{"compound": "K₂Si₄O₉ (potassium tetrasilicate)", "space_group": "P6₃/m, #176", "method": "hybrid DFT (HSE06)", "calculated Eg^dir [eV]": 7.00}
{"compound": "Th₂Se₅", "space_group": "Pbcn, #60", "method": "DFT (r2SCAN)", "atomic volume [Å³ per atom]": 24.7, "experiment": "volume = 24.07 Å³/atom (diffraction)"}
{"compound": "CsCl-type KH", "space_group": "Pm-3m", "method": "r2SCAN+rVV10", "total magnetic moment per atom [μ_B/atom]": 0.00}
{"compound": "NaSrHg2", "space_group": "Amm2", "method": "r2SCAN, from the optical spectrum", "free-carrier plasma energy [eV]": 4.24}
{"compound": "Pb₂SiO₄ (lead orthosilicate)", "space_group": "Imm2, #44", "method": "DFT (r2SCAN)", "calculated Eg^dir [eV]": 3.61}
{"compound": "NaBaNiGa", "space_group": "Cmcm", "method": "DFT-PBEsol", "calculated band gap [eV]": 0.00}
{"compound": "KCu₄As₂", "space_group": "R3̄m, #166", "method": "DFT-PBEsol", "mass density [g/cm^3]": 6.02, "density of states at the Fermi level [per eV per atom]": 0.29}
{"compound": "LiSi₅", "space_group": "P3̄m1, #164", "method": "hybrid DFT (HSE06)", "calculated band gap [eV]": 0.59}
{"compound": "LuHf₂Ru₃Si₃", "space_group": "Ima2, #46", "method": "r2SCAN+rVV10", "mass density [g/cm^3]": 10.81, "energy above the lowest-energy combination of other phases [meV per atom]": -9, "cohesive energy Ec [eV/atom]": 6.81, "density of states at the Fermi level [per eV per atom]": 0.32}
{"compound": "K₂TiS₃", "space_group": "Cmcm, #63", "method": "r2SCAN+rVV10", "atomic volume [Å³ per atom]": 25.9}
{"compound": "Na₈Te₃F₂", "space_group": "I4̄m2, #119", "method": "DFT (r2SCAN)", "total magnetic moment per atom [μ_B/atom]": 0.00}
{"compound": "AuBr₂Cl", "space_group": "I4/mcm, #140", "method": "r2SCAN+rVV10", "calculated Eg^dir [eV]": 0.93}
{"compound": "TlSmS₂", "space_group": "R3̄m, #166", "method": "DFT (r2SCAN)", "ε_elec from r2SCAN": 6.68}
{"compound": "Ag₂TiO₃ (silver titanate)", "space_group": "C2/m, #12", "method": "r2SCAN with independent particles and HSE06's gap, at 589 nm", "refractive-index anisotropy Δn at 589 nm (when below the direct energy gap)": 0.054, "n at 589 nm (for ħω < direct Eg)": 2.59}
{"compound": "1T-PtS2", "space_group": "P-3m1", "method": "r2SCAN+rVV10", "maximum eigenvalue of the hole effective-mass tensor [m_0]": 0.81, "density of states effective mass of holes mdh [m_0]": 3.36, "energy separation between the highest and second-highest valence bands at the VBM k-point [eV]": 1.02, "closest approach in energy of the top valence band to the next lower band around the VBM [eV]": 0.92}
{"compound": "YNiP", "space_group": "P63/mmc", "method": "DFT (r2SCAN)", "E_form [eV/atom]": -1.33}
{"compound": "La3VSb5", "space_group": "P63/mcm", "method": "r2SCAN+rVV10", "E_form [eV/atom]": -1.06}
{"compound": "antiperovskite trisodium oxybromide", "method": "hybrid DFT (HSE06)", "calculated Eg^dir [eV]": 3.44}
{"compound": "TiRh", "space_group": "P4/mmm", "method": "DFT (r2SCAN)", "mass density [g/cm^3]": 8.51, "energy above the lowest-energy combination of other phases [meV per atom]": 25, "cohesive energy Ec [eV/atom]": 5.85, "density of states at the Fermi level [per eV per atom]": 1.23, "experiment": "TiRh (phase not stated): density = 8.31 g/cm³"}
{"compound": "CaAlSnN₃", "space_group": "R3m, #160", "method": "DFT (r2SCAN)", "total magnetic moment per atom [μ_B/atom]": 0.00}
{"compound": "Mg₂Pd₅CdBi₂", "space_group": "R3m, #160", "method": "DFT (r2SCAN)", "atomic volume [Å³ per atom]": 18.0}
{"compound": "CsCuCdI6", "space_group": "P2", "method": "r2SCAN+rVV10 with independent particles and HSE06's gap", "IPA optical dielectric constant": 6.20, "polarization anisotropy of the absorption onset [eV]": 1.66, "theoretical maximum solar cell efficiency for a film 500 nm thick [%]": 26.7}
{"compound": "Cu2ICl", "space_group": "P-3m1", "method": "r2SCAN+rVV10", "calculated band gap [eV]": 1.02}
{"compound": "cubic boron arsenide", "system": "temperature: 300, mass of: B, mass: 69.7", "method": "Boltzmann equation in r2SCAN, with B's mass set to 69.7", "off-diagonal share of the phonon thermal conductivity at 300 K from r2SCAN Boltzmann transport with one atomic species assigned a different mass [%]": 0.0, "four-phonon contribution to the total scattering rate of heat-carrying phonons at 300 K with one element's mass modified (BTE, r2SCAN) [%]": 3, "phonon MFP at 50% κL accumulation at 300 K from the r2SCAN BTE with the atomic mass of one element modified [nm]": 113.5, "BTE-calculated LTC along the a axis at 300 K using r2SCAN with one element assigned a different mass [W/m·K]": 110.47, "phonon thermal conductivity along the b axis at T = 300 K from r²SCAN Boltzmann transport calculations with the mass of one atomic species modified [W/m·K]": 110.47, "phonon thermal conductivity in the c direction at 300 K from the BTE with r2SCAN force constants and one element assigned a different mass [W/m·K]": 110.47}
{"compound": "Cu₃Ga₃SiSe₈", "space_group": "P4̄, #81", "method": "DFT (r2SCAN)", "mass density [g/cm^3]": 5.23, "energy above the lowest-energy combination of other phases [meV per atom]": 6, "cohesive energy Ec [eV/atom]": 3.57}
{"compound": "Na2TiOBr4", "space_group": "Imm2", "method": "r2SCAN, of the electrons alone, at long wavelengths", "refractive index n": 1.811, "refractive index anisotropy (Δn)": 0.120}
{"compound": "ThCoBi", "space_group": "F-43m", "method": "DFT (r2SCAN)", "total magnetic moment per atom [μ_B/atom]": 0.00}
{"compound": "Y2FeH6", "space_group": "Fm-3m", "method": "DFT (r2SCAN)", "mass density [g/cm^3]": 4.79, "cohesive energy Ec [eV/atom]": 3.54, "density of states at the Fermi level [per eV per atom]": 0.052}
{"compound": "RbBCl₄", "space_group": "I4₁/a, #88", "method": "r2SCAN+rVV10", "E_form [eV/atom]": -1.58, "experiment": "RbBCl4 (phase not stated): formation enthalpy = -1.595 eV/atom"}
{"compound": "KAlF4", "space_group": "Cmcm", "method": "hybrid DFT (HSE06)", "calculated Eg^dir [eV]": 9.67}
{"compound": "UZr₂C₃", "space_group": "Immm, #71", "method": "linear response in LDA", "max. Stoner factor": 0.62}
{"compound": "Y₂CO", "space_group": "R3̄m, #166", "method": "hybrid DFT (HSE06)", "calculated Eg^dir [eV]": 0.62}